## Mg2CdHgZn2Te6 [No. 3], biaxial ε_∥ = -2.4%, (001) plane
DFT-LDA results
calculated minimum vertical band gap: 0.302 eV

## ordered Cd0.5Zn0.5Se [No. 26]
evGW@r²SCAN results
calculated minimum vertical band gap: 2.210 eV
experiment: Cd0.5Zn0.5Se (alloy, F-43m): band gap = 2.1 eV (experimental value quoted from Adachi's 2009 compilation)